Calculated properties

Pd₁₅AuBi₄ in P4/mmm / r2SCAN / Bader volume averaged over Pd sites: 16.4 Å³ / Bader volume averaged over Au sites: 17.9 Å³ / Bader volume averaged over Bi sites: 18.6 Å³
La3Al2Sn3 in Cmcm / r2SCAN / partial DOS of La 5d states at E_F per eV and La atom: 0.72 / partial DOS of La 4f states at E_F per eV and La atom: 0.060 / partial DOS of Al 3p states at E_F per eV and Al atom: 0.20 / partial DOS of Sn 5s states at E_F per eV and Sn atom: 0.015 / partial DOS of Sn 5p states at E_F per eV and Sn atom: 0.24
Rh7In in Fm-3m / r2SCAN / interband part of Im ε(ω) at a photon energy of 0.5 eV: 128 / interband part of Im ε(ω) at a photon energy of 0.75 eV: 59 / interband part of Im ε(ω) at a photon energy of 1 eV: 55 / interband part of Im ε(ω) at a photon energy of 1.25 eV: 54 / interband part of Im ε(ω) at a photon energy of 1.5 eV: 39 / interband part of Im ε(ω) at a photon energy of 2 eV: 19
YW₂Fe₁₀ in Immm / r2SCAN / number of electrons in occupied 4d states per Y atom: 2.3 / Y 4d-band center vs. E_F (occupied states): -2.40 eV / number of electrons in occupied 5d states per W atom: 5.1 / W 5d-band center vs. E_F (occupied states): -2.76 eV / number of electrons in occupied 3d states per Fe atom: 6.7 / Fe 3d-band center vs. E_F (occupied states): -2.59 eV
Sr₃Fe₃SbSi₂O₁₄ in P321 / r²SCAN+U / magnetization: 0.19 T
CsBiN in C2/m / r²SCAN+rVV10 / number of electrons in occupied 2p states per N atom: 3.1 / N 2p-band center vs. E_F (occupied states): -8.83 eV
C₁₅H₁₇AuBrN₅ in P-1 / r²SCAN with spin–orbit coupling / SOC-induced valence-band spin splitting: 0.00 meV / coefficient α of the SOC-induced valence-band spin splitting: 0.00 eV Å / conduction-band spin splitting: 0.00 meV / linear spin-splitting coefficient of the conduction band: 0.00 eV Å
MgRuGa in I4mm / r2SCAN / number of electrons in occupied 4d states per Ru atom: 7.8 / Ru 4d-band center vs. E_F (occupied states): -1.82 eV / number of electrons in occupied 4s states per Ga atom: 1.2 / Ga 4s-band center vs. E_F (occupied states): -6.91 eV / number of electrons in occupied 4p states per Ga atom: 2.4 / Ga 4p-band center vs. E_F (occupied states): -3.27 eV
CsNpF₈ in P4/nmm / r²SCAN shifted to the HSE06 gap with spin–orbit coupling / refractive index extrapolated to infinite wavelength: 1.82 / high-frequency dielectric constant ε_∞: 3.29 / refractive index at a wavelength of 589 nm: 1.93 / zero-frequency electronic birefringence Δn(0): 0.014 / birefringence value (Δn) at λ = 589 nm: 0.014 / reciprocal dispersive power: 6.3
BaPd₂In₉ in P6/mmm / r2SCAN / spectral reflectance R(λ) at 450 nm: 74 % / spectral reflectance R(λ) at 550 nm: 74 % / spectral reflectance R(λ) at 633 nm: 74 % / spectral reflectance R(λ) at 650 nm: 75 %
Hf₂ZnC in R3m / r2SCAN / L*: 72 / CIELAB a*: 8 / b* value: 11 / C* value in CIELAB color space: 13
BiSb₃S₆ in P2₁/m / r²SCAN+rVV10 / number of electrons in occupied 6s states per Bi atom: 2.0 / occupied Bi 6s band center relative to the valence band maximum: -10.18 eV / number of electrons in occupied 6p states per Bi atom: 2.1 / number of electrons in occupied 5s states per Sb atom: 1.9 / occupied Sb 5s band center relative to the valence band maximum: -8.30 eV / number of electrons in occupied 5p states per Sb atom: 2.4
Y₄Pd₁₂Ga in Im-3m / r2SCAN / interband part of Im ε(ω) at a photon energy of 3 eV: 14 / interband part of Im ε(ω) at a photon energy of 5 eV: 7.2
Ca₂La₆CoRu in Fm-3m / r2SCAN / real part ε_1 of the complex permittivity for 633 nm light: -1.5 / imaginary part of the relative permittivity at 633 nm: 14
Zr4Fe7Si6 in Im-3m / r2SCAN / partial DOS of Zr 4d states at E_F per eV and Zr atom: 0.32 / partial DOS of Fe 3d states at E_F per eV and Fe atom: 0.67 / partial DOS of Si 3p states at E_F per eV and Si atom: 0.11
Na6ZnS4 in P63mc / HSE06 / calculated band gap: 3.24 eV [lab value: band gap 3.47 eV (diffuse reflectance)]
La₂Pd₂Se in R-3m / r²SCAN+rVV10 / 11 component of the elastic stiffness tensor in Voigt notation: 110 GPa / 12 component of the elastic stiffness tensor in Voigt notation: 62.2 GPa / 13 component of the elastic stiffness tensor in Voigt notation: 62.0 GPa / 33 component of the elastic stiffness tensor in Voigt notation: 93.6 GPa / 44 component of the elastic stiffness tensor in Voigt notation: 34.5 GPa / 14 component of the elastic stiffness tensor in Voigt notation: -14.0 GPa
Cs₂MoSe₄ in Pnma / r²SCAN+rVV10 / molybdenum electric field gradient (V_zz): 0.80 ×10²¹ V/m² / EFG asymmetry parameter η at the Mo site: 1 / Mo quadrupolar coupling magnitude: 0.427 MHz / maximum molybdenum nuclear quadrupole resonance (NQR) frequency: 0.113 MHz
Sc₅Zr₂ in C2/c / r2SCAN / elastic shear modulus: 37.9 GPa / Young's modulus: 95.3 GPa / Poisson's ratio ν: 0.26 / mass density: 3.97 g/cc / bulk modulus: 65.6 GPa / A^U: 0.03
NOBr (nitrosyl bromide) in P2₁/c / r²SCAN+rVV10 / electron effective mass: 2.10 m_0
YZnPS in R-3m / r²SCAN+rVV10 / ΔE_f: -1.36 eV/atom
CuV₄Se₈ in F-43m / r2SCAN / number of electrons in occupied 3d states per Cu atom: 9.6 / Cu 3d-band center vs. E_F (occupied states): -2.20 eV / number of electrons in occupied 3d states per V atom: 3.7 / V 3d-band center vs. E_F (occupied states): -1.98 eV / number of electrons in occupied 4p states per Se atom: 4.5 / Se 4p-band center vs. E_F (occupied states): -3.00 eV
ScTiAu4Al2 in P4/mmm / r2SCAN / 400–700 nm absorption cross section per volume of a sphere in water in the small-particle limit: 15 μm²/μm³ / 700–1350 nm absorption cross section per volume of a sphere in water in the small-particle limit: 6.1 μm²/μm³
K₂AgYBr₆ in P2₁/c / HSE06 / calculated minimum direct energy gap: 4.75 eV / calculated SOC-corrected band gap: 4.49 eV